With SevenNet-0 (machine-learned potential), we obtain for PbGeSe4 [Cmmm, no. 65] (remark: without LO-TO splitting) a highest zone-center phonon frequency of 205 cm-1. Calculations on LaSrAlTiO6 [F-43m] with PBEsol (remark: without LO-TO splitting) yield a highest zone-center phonon frequency of 812 cm-1. With PBE, we obtain for V2SiN2S2 [P-6m2, no. 187] ((0001)-plane biaxial strain: -1.6%) (remark: without LO-TO splitting) a highest zone-center phonon frequency of 956 cm-1. Calculations on gamma-trisilicon tetranitride [Fd-3m, no. 227] ((001)-plane biaxial strain: +0.5%) with PBE (remark: without LO-TO splitting) yield a highest zone-center phonon frequency of 927 cm-1. Experimentally, unstrained Si3N4 (beta, P63/m) has a highest zone-centre phonon of 1045 cm⁻¹ (ceramic, 300 K, micro-Raman). Calculations on Al4TeSeS2 [P3m1, no. 156] with MACE-MPA-0+D3(BJ) (machine-learned potential) (remark: without LO-TO splitting) yield a highest zone-center phonon frequency of 402 cm-1. Calculations on AgNiAsCl [R3m, no. 160] with PET-OMat-S (machine-learned potential) (remark: without LO-TO splitting) yield a highest zone-center phonon frequency of 247 cm-1. Calculations on zinc blende indium monoarsenide ((110)-plane biaxial strain: +3%) with SevenNet-l3i5 (machine-learned potential) (remark: without LO-TO splitting) yield a highest zone-center phonon frequency of 196 cm-1. In experiments on unstrained InAs (F-43m), the highest zone-centre phonon is 216.3 cm⁻¹ (Raman line scan). With PBE, we obtain for ScOCl [P4/nmm] (remark: without LO-TO splitting) a highest zone-center phonon frequency of 601 cm-1. Calculations on TiC (titanium(IV) carbide) [P63mc, no. 186] with PBE (remark: without LO-TO splitting) yield a highest zone-center phonon frequency of 834 cm-1. With PBEsol, we obtain for ordered SnS0.25Se0.75 [P4/mmm, no. 123] (remark: without LO-TO splitting) a highest zone-center phonon frequency of 165 cm-1. Calculations on Ca2ZrSnO6 [Amm2] with MACE-MPA-0 (machine-learned potential) (remark: without LO-TO splitting) yield a highest zone-center phonon frequency of 725 cm-1. With PET-OMAD-S (machine-learned potential), we obtain for zirconium titanium niobium nitride (Zr2Ti4NbN7) [R-3m, no. 166] (remark: without LO-TO splitting) a highest zone-center phonon frequency of 605 cm-1.